First-principles data

CoNi<sub>4</sub>Pd<sub>3</sub> (Cmmm) was studied in EAM (force field), where its bulk modulus equals 155 GPa.
MnB<sub>4</sub> (Pnnm) (+2.25% axial strain along [100] at fixed cross-section) was studied in DFT (PBEsol), where its reflectance at 589 nm equals 42.27 %, its refractive index at 589 nm equals 4.351, its extinction coefficient at 589 nm equals 1.232, its refractive index at 193 nm equals 2.208 and its extinction coefficient at 193 nm equals 1.814.
Mg2Mn2S3Se (Cm) (+3% uniaxial strain along [001]) was studied in DFT (PBEsol), where its hole mass (harmonic mean over directions) equals 1.216 m_e, its largest spin moment on one atom equals 4.095 μB, its energy relative to the unstrained cell equals 3.477 meV/atom and its uniaxial stress, positive in tension equals 1.753 GPa.
Within r2SCAN+SOC, Ta<sub>3</sub>Cr<sub>2</sub>Mo<sub>4</sub> (P-3m1) (+2.25% axial strain along [1-100] at fixed cross-section) is found to have a density of states within about 0.2 eV of the Fermi level of 0.565 states/eV per atom.
BaLi<sub>2</sub>HfSe<sub>4</sub> (I-42m) was studied in DFT (PBEsol), where its energy of formation equals -1.43 eV/atom.
In the lab, unstrained SiO2 (Fd-3m) shows a volume of 15.04 Å³/atom (diffraction). β-cristobalite SiO<sub>2</sub> (Fd-3m) (+1.5% uniaxial strain parallel to [111]) was studied in DFT (PBEsol), where its volume equals 17.3 Å³/atom.
As measured, SrTiO3 (Pm-3m) has a volume of 11.91 Å³/atom (diffraction). SrTiO<sub>3</sub> (Amm2) was studied in DFT (r2SCAN), where its volume equals 12.0 Å³/atom.
Within hybrid DFT (HSE06), Ag<sub>2</sub>CuAl<sub>4</sub> (R3m) (-2% biaxial strain parallel to (0001)) is found to have a volume of 15.5 Å³/atom.